crystal  symmetry  system  method  result  observed
Al1 Ga1 In2 P4  P3m1  Pb replacing Ga (Pb_Ga), 1 out of 4  DFT-PBE  length of lattice vector a 4.092 Å; c-axis lattice parameter 13.39 Å; mean dopant–neighbour distance over the 4 closest atoms 2.701 Å; volumetric strain based on volume per atom 2.695 %  -
CuAu-ordered GaSb0.5As0.5  P-4m2  Ge replacing As (Ge_As), 1 out of 8  DFT-PBEsol  length of lattice vector a 4.159 Å; c-axis lattice parameter 5.907 Å; mean dopant–neighbour distance over the 4 closest atoms 2.450 Å; volumetric strain based on volume per atom -0.172 %  -
bronze-phase TiO2  -  -  DFT-PBE  length of lattice vector a 12.29 Å; cell parameter along the b axis 3.760 Å; c-axis lattice parameter 6.626 Å; mass per unit volume 3.624 g/cc; average nearest-neighbor distance 1.864 Å; interaxial angle β in the conventional cell 107.0 degrees  a = 12.197, b = 3.754, c = 6.535 Å (on the paper's own axes), density 3.73 g/cm³ (TiO2(B), monoclinic)
rock-salt TiC  -  -  DFT-PBEsol  length of lattice vector a 4.298 Å  a = 4.326 Å (fcc, 298 K)
Br2 Ge1 I2 Sn1  P2/m  Ga replacing Sn (Ga_Sn), 1 out of 4  rVV10  length of lattice vector a 6.685 Å; cell parameter along the b axis 4.241 Å; c-axis lattice parameter 7.394 Å; mean dopant–neighbour distance over the 6 closest atoms 3.002 Å; volumetric strain based on volume per atom -1.980 %  -
Mg5 O6 Zn1  C2/m  N replacing O (N_O) (next to 5 Mg and 1 Zn), 1 out of 12  DFT-PBE  length of lattice vector a 15.71 Å; cell parameter along the b axis 3.025 Å; c-axis lattice parameter 5.210 Å; mean dopant–neighbour distance over the 6 closest atoms 2.143 Å; volumetric strain based on volume per atom 0.859 %  -
Al1 Hf2 Zr1  Pmm2  Sc replacing Hf (Sc_Hf) (next to 4 Al, 6 Hf and 2 Zr), 1 out of 16  DFT-r2SCAN  length of lattice vector a 3.153 Å; cell parameter along the b axis 4.968 Å; c-axis lattice parameter 5.344 Å; mean dopant–neighbour distance over the 12 closest atoms 3.116 Å; volumetric strain based on volume per atom 0.237 %  -
C1 Sn1  P63mc  vanadium replacing Sn (site 2 of 2), 6.25% V-doped, under +0.8% (0001) epitaxial strain  DFT-PBEsol  length of lattice vector a 3.585 Å; c-axis lattice parameter 11.49 Å; mean dopant–neighbour distance over the 4 closest atoms 2.022 Å; volumetric strain based on volume per atom -0.896 %  -
ordered W0.5Mo0.5  -  slab cut parallel to the (010) plane, t_film ≈ 9 Å, surface ∥ parent {110}_cubic  DFT-PBEsol  length of lattice vector a 3.141 Å; cell parameter along the b axis 4.450 Å; average nearest-neighbor distance 2.655 Å; thickness d from the bottommost to the topmost atom 6.522 Å  -
C2 Ta1 Ti1  R-3m  -  DFT-PBEsol  length of lattice vector a 3.095 Å; c-axis lattice parameter 15.11 Å  -
Nb1 P1  I41md  -  DFT-PBE  length of lattice vector a 3.344 Å; c-axis lattice parameter 11.46 Å  a = 3.335, c = 11.379 Å (non-centrosymmetric tetragonal, 300 K, powder XRD)
rhombohedral BiFeO3  R3c  -  DFT-PBEsol  length of lattice vector a 5.545 Å; c-axis lattice parameter 13.63 Å  a = 5.58, c = 13.867 Å (rhombohedrally distorted perovskite, bulk, hexagonal axes)
Ir2PtCuAl4  Pm  -  DFT-PBE  length of lattice vector a 5.379 Å; cell parameter along the b axis 2.897 Å; c-axis lattice parameter 7.741 Å  -
Al1 Cr1 Mo1  I4mm  Si replacing Al (Si_Al), 20% Si substitution  DFT-PBEsol  length of lattice vector a 3.057 Å; c-axis lattice parameter 8.700 Å; mean dopant–neighbour distance over the 14 closest atoms 2.782 Å; volumetric strain based on volume per atom -1.728 %  -
Al1 Sb1  -  -  DFT-PBEsol  length of lattice vector a 6.152 Å; mass per unit volume 4.243 g/cc; average nearest-neighbor distance 2.664 Å; Sb–neighbour distance averaged over the 4 closest atoms 2.664 Å  a = 6.136 Å (sphalerite, 298 K), density 4.26 g/cm³ (cubic, 298 K)
ordered Sn0.2Si0.3Ge0.5  I-4m2  B replacing Si (B_Si) (site 1 of 2), 1 out of 9  DFT-PBEsol  length of lattice vector a 4.026 Å; c-axis lattice parameter 28.88 Å; mean dopant–neighbour distance over the 4 closest atoms 2.155 Å; volumetric strain based on volume per atom -2.716 %  -
CaAl2Si2  P-3m1  Ga substituting for Si, 8.33% Ga  DFT-PBEsol  length of lattice vector a 4.132 Å; c-axis lattice parameter 7.035 Å; volumetric strain based on volume per atom 0.589 %  -
ZrSe  P63/mmc  -  DFT-PBE  length of lattice vector a 3.523 Å; c-axis lattice parameter 7.464 Å  -
ordered Cd0.5Zn0.5O  P3m1  -  DFT-r2SCAN  length of lattice vector a 3.395 Å; c-axis lattice parameter 22.55 Å  -
Hf1 Se2 Te2 Zr1  P3m1  Bi replacing Te (Bi_Te) (next to 3 Zr), 12.5% Bi substitution  r2SCAN+D3(BJ)  length of lattice vector a 3.851 Å; c-axis lattice parameter 13.12 Å; mean dopant–neighbour distance over the 3 closest atoms 3.065 Å; volumetric strain based on volume per atom -0.341 %  -
C1 N2 Ti3  P-3m1  -  DFT-PBE  length of lattice vector a 3.023 Å; c-axis lattice parameter 7.408 Å  -
NbWMoSi6  Fmm2  -  DFT-r2SCAN  length of lattice vector a 4.569 Å; cell parameter along the b axis 7.927 Å; c-axis lattice parameter 13.70 Å  -
Pb3Si2C  I-4m2  -  DFT-r2SCAN  length of lattice vector a 4.181 Å; c-axis lattice parameter 17.87 Å  -
Al5 B1 N6  R3  -  DFT-PBEsol  length of lattice vector a 5.244 Å; c-axis lattice parameter 14.52 Å  -
ordered Ga0.2Al0.8Sb  Imm2  -  DFT-r2SCAN  length of lattice vector a 4.370 Å; cell parameter along the b axis 21.83 Å; c-axis lattice parameter 6.169 Å; mass per unit volume 4.438 g/cc; average nearest-neighbor distance 2.670 Å; shortest interatomic distance d_min 2.661 Å  -
4H-Ge  -  substitutional Sb atom (Sb_Ge) (site 1 of 2), 1 out of 32  DFT-r2SCAN  length of lattice vector a 4.047 Å; c-axis lattice parameter 13.19 Å; mean dopant–neighbour distance over the 4 closest atoms 2.639 Å; volumetric strain based on volume per atom 2.566 %  -
WAlN2  P3m1  -  DFT-PBEsol  length of lattice vector a 2.972 Å; c-axis lattice parameter 5.770 Å; mass per unit volume 8.986 g/cc; average nearest-neighbor distance 1.894 Å; shortest interatomic distance d_min 1.841 Å  -
O4 Ti1 V1  P-421m  -  DFT-PBEsol  length of lattice vector a 4.562 Å; c-axis lattice parameter 5.771 Å; mass per unit volume 4.503 g/cc; average nearest-neighbor distance 1.898 Å; V–neighbour distance averaged over the 6 closest atoms 1.912 Å  -
Ga1 In2 P3  Imm2  -  DFT-PBEsol  length of lattice vector a 4.042 Å; cell parameter along the b axis 12.15 Å; c-axis lattice parameter 5.743 Å; mass per unit volume 4.619 g/cc; average nearest-neighbor distance 2.420 Å; shortest interatomic distance d_min 2.354 Å  -
monoclinic CoGe  C2/m  -  DFT-PBEsol  length of lattice vector a 11.54 Å; cell parameter along the b axis 3.720 Å; c-axis lattice parameter 4.872 Å; mass per unit volume 8.472 g/cc; average nearest-neighbor distance 2.370 Å; interaxial angle β in the conventional cell 99.67 degrees  a = 11.65, b = 3.807, c = 4.945 Å (on the paper's own axes), density 8.24 g/cm³ (Ni3Sn4 type, pycnometric)
Ge1 Si2  Cm  -  DFT-PBE  length of lattice vector a 14.61 Å; cell parameter along the b axis 3.920 Å; c-axis lattice parameter 9.379 Å  -
rock-salt MgSe  Fm-3m  -  DFT-r2SCAN  length of lattice vector a 5.464 Å; mass per unit volume 4.206 g/cc; average nearest-neighbor distance 2.732 Å; shortest interatomic distance d_min 2.732 Å  a = 5.451 Å (NaCl type), density 4.21 g/cm³ (rock salt)